{"formula": "CaHgGe", "sg": "#62", "case": "(112) surface", "xc": "r2SCAN+rVV10", "specific surface energy [J/m2]": 0.9}
{"formula": "Nd₂TiVO₆", "sg": "#14", "xc": "HSE06", "remark": "4f levels left out", "calculated bandgap energy [eV]": 1.8}
{"formula": "cubic RuTe₂", "experiment": "volume = 21.75 Å³/atom (diffraction)", "xc": "r2SCAN+rVV10", "volume [A^3/atom]": 22}
{"formula": "MgAg₄", "sg": "#87", "xc": "r2SCAN+rVV10", "magnetic moment [μB per atom]": 0.0}
{"formula": "CrTiNb₈O₇", "sg": "#123", "xc": "PBEsol", "volume [A^3/atom]": 13}
{"formula": "NaCu2O3", "sg": "Cmmm", "xc": "r2SCAN+U", "mass per unit volume [g/cc]": 4.64, "density of states at the Fermi energy [per eV per atom]": 0.133}
{"formula": "Zr₃Al₂", "sg": "#136", "xc": "r2SCAN", "remark": "the magnetic order is undecided", "largest local moment [μB]": 0.09, "spontaneous magnetization [T]": 0.03, "spin polarization ratio at the Fermi energy (absolute value) [%]": 8, "FM stabilisation energy against the most favourable competing order [meV per magnetic atom]": 1}
{"formula": "Sc₆MnNi", "sg": "#11", "xc": "r2SCAN", "largest local moment [μB]": 3.66, "spontaneous magnetization [T]": 0.00, "spin polarization ratio at the Fermi energy (absolute value) [%]": 0.00, "FM stabilisation energy against the most favourable competing order [meV per magnetic atom]": -26}
{"formula": "Na₂MgSc₂Te₅", "sg": "#156", "case": "(0001) surface", "xc": "r2SCAN+rVV10", "specific surface energy [J/m2]": 0.5}
{"formula": "La3Rh2Pt", "sg": "P63/mcm", "xc": "r2SCAN", "formation energy per atom [eV atom⁻¹]": -0.8}
{"formula": "Mg₃VO₄", "sg": "#166", "xc": "r2SCAN+U", "mass per unit volume [g/cc]": 4.12, "energy above the lowest-energy combination of other phases [meV atom⁻¹]": 0}
{"formula": "tulameenite (FePt₂Cu)", "case": "(111) surface", "xc": "r2SCAN", "vacuum work function [eV]": 5.1}
{"formula": "B₂₆C", "sg": "#111", "xc": "SCAN", "volume [A^3/atom]": 7}
{"formula": "ScTi₂N", "sg": "#65", "xc": "isotropic Eliashberg theory in r2SCAN", "T_c obtained from the isotropic Eliashberg equations with the r²SCAN functional [K]": 0.5}
{"formula": "LiBC₂O₆", "sg": "#5", "xc": "HSE06", "calculated smallest direct band-gap energy E_g,dir [eV]": 8.20}
{"formula": "HfZr₃C₂", "sg": "#31", "xc": "r2SCAN", "mass per unit volume [g/cc]": 7.75, "energy above the lowest-energy combination of other phases [meV atom⁻¹]": 60, "energy of cohesion [eV atom⁻¹]": 7.14, "density of states at the Fermi energy [per eV per atom]": 0.68}
{"formula": "Al₇O₂F₁₇", "sg": "#5", "xc": "DD-RSH-CAM", "offset of the lowest direct gap above the band gap calculated with DD-RSH-CAM [eV]": 0.00}
{"formula": "V₁₂Ni₃Ga₄N₄S", "sg": "#146", "case": "(11-23) surface, non-spin-polarized", "xc": "r2SCAN", "specific surface energy [J/m2]": 2.4}
{"formula": "Pt₂WO₅", "sg": "#51", "xc": "r2SCAN", "volume [A^3/atom]": 14}
{"formula": "Li₃Co₂CrO₆", "sg": "#164", "xc": "r2SCAN+U", "formation energy per atom [eV atom⁻¹]": -1.9}
{"formula": "W₄Mo", "sg": "#87", "case": "(210) surface", "xc": "r2SCAN", "vacuum work function [eV]": 4.4}
{"formula": "Sc₃Ni₂₀P₆", "sg": "#225", "xc": "linear response in r2SCAN", "electron-phonon mass enhancement parameter λ at the r2SCAN level": 0.31}
{"formula": "Ti₂Mn₂FeAl", "sg": "#63", "case": "(100) surface", "xc": "r2SCAN", "specific surface energy [J/m2]": 2.0}
{"formula": "Ba₂OsC₂", "sg": "#69", "xc": "r2SCAN", "formation energy per atom [eV atom⁻¹]": 0.1}
{"formula": "AcAlO3", "sg": "Pm-3m", "xc": "r2SCAN", "calculated bandgap energy [eV]": 4.7}
{"formula": "RaAc₂O₄", "sg": "#63", "xc": "HSE06", "HSE06 Young's modulus [GPa]": 75, "rigidity modulus [GPa]": 28, "bulk modulus [GPa]": 84, "modulus of rigidity for the most compliant shear plane and direction [GPa]": 10.4, "k_min [W/(m K)]": 0.55}
{"formula": "Ca₅MgFe₄(CO₂)₂(CO₃)₁₂", "sg": "#2", "xc": "r2SCAN", "formation energy per atom [eV atom⁻¹]": -1.9}
{"formula": "CrNb6O4", "sg": "P4/mmm", "case": "double counting: following, bands: pbesol, kelvin: 600", "xc": "PBEsol+DMFT at 600 K, paramagnetic", "DMFT spectral gap in the paramagnetic state [eV]": 0.0, "maximum persistent local moment μ_loc (one Cartesian component, paramagnetic DMFT) [μB]": 2.07, "largest single-axis instantaneous local moment from dynamical mean-field theory [μB]": 2.84}
{"formula": "LaY₂H₆", "sg": "#71", "xc": "r2SCAN", "remark": "the crystal is unstable", "H₂ release energy [eV per molecule]": 2.04}
{"formula": "Fr2NiFeO4", "sg": "P21/m", "xc": "r2SCAN+U", "formation energy per atom [eV atom⁻¹]": -1.4}
{"formula": "Y₂TaO₅", "sg": "#12", "xc": "r2SCAN", "mass per unit volume [g/cc]": 6.70, "energy above the lowest-energy combination of other phases [meV atom⁻¹]": 74, "energy of cohesion [eV atom⁻¹]": 7.33}
{"formula": "SrCuCoF₇", "sg": "#15", "xc": "r2SCAN+U", "magnetic moment [μB per atom]": 0.0}